HSE06 run on CaCoSn (P4/nmm) finished: lowest optical phonon frequency at Γ (imaginary shown as negative) = 81.64 cm^-1
PBEsol run on ordered Zr0.5Ti0.5O2 (Pc) (remark: without LO-TO splitting) finished: maximum zone-center phonon frequency (no LO-TO splitting) = 767 cm^-1; vs experiment: Zr0.5Ti0.5O2 (alloy, Pbcn): highest zone-centre phonon 799 cm⁻¹ (Raman spectroscopy)
SevenNet-l3i5 (machine-learned potential) run on CdCu2SiS4 (Pmn21), on the lattice of MnCu2SiS4 finished: lowest optical phonon frequency at Γ (imaginary shown as negative) = 44.57 cm^-1
RPA@r2SCAN run on HfRu2As2 (I4/mmm) finished: ΔH_f = -0.33 eV per atom
r2SCAN0 run on chalcopyrite copper gallium diselenide (I-42d) finished: calculated energy gap = 2.23 eV; vs experiment: band gap 1.7 eV (chalcopyrite, direct)
PBEsol run on Tl2CaF4 (I4/mmm) finished: lowest optical phonon frequency at Γ (imaginary shown as negative) = -47.91 cm^-1, mean electronic dielectric constant ε_∞ = 3.240, directionally averaged long-wavelength refractive index = 1.800, Δn (n_e − n_o) = 0.042
mTASK run on Ga3Al2As5 (I-4m2) finished: calculated minimum vertical band gap = 2.113 eV; vs experiment: Al0.40Ga0.60As (alloy, F-43m): band gap 1.92 eV (film, 296 K, band-edge photoluminescence peak energy, composition by AES)
r2SCAN+SOC run on RbKSb2S4 (C2), -0.8% biaxial strain in the (001) plane finished: calculated energy gap = 1.87 eV
PET-OMAD-S (machine-learned potential) run on Ti4MoV3C4 (R3m) finished: lowest optical phonon frequency at Γ (imaginary shown as negative) = 184.8 cm^-1
r²SCAN run on ordered BaSe0.25Te0.75 (Cmmm) finished: average volume per atom = 42.2 Å^3/atom
PBEsol run on ordered Si0.5Sn0.5O2 (Cmmm) finished: lowest optical phonon frequency at Γ (imaginary shown as negative) = 135.7 cm^-1, average κ_L at 300 K = 28.31 W/mK, average lattice thermal conductivity of the isotopically pure crystal at 300 K = 29.43 W/mK
LDA run on nickel trialuminide (NiAl3) (C2/m), uniaxial [100] strain of +2% (remark: without LO-TO splitting) finished: maximum zone-center phonon frequency (no LO-TO splitting) = 401 cm^-1
PBE0+SOC run on CaAg2S2 (P-3m1) finished: calculated energy gap = 2.62 eV
PET-OMat-S (machine-learned potential) run on CdBe3Te4 (Pmm2) finished: ΔH_f = -0.36 eV per atom
LDA run on Ti2WNi (Fm-3m) finished: density of electronic states g(E) within roughly 0.2 eV on either side of the Fermi level = 0.468 states/eV per atom, average electron speed at the Fermi level = 3.214 10⁵ m/s
HSE06 run on Ge5SSe3Te (R3m), +1% (0001) biaxial strain finished: calculated energy gap = 0.65 eV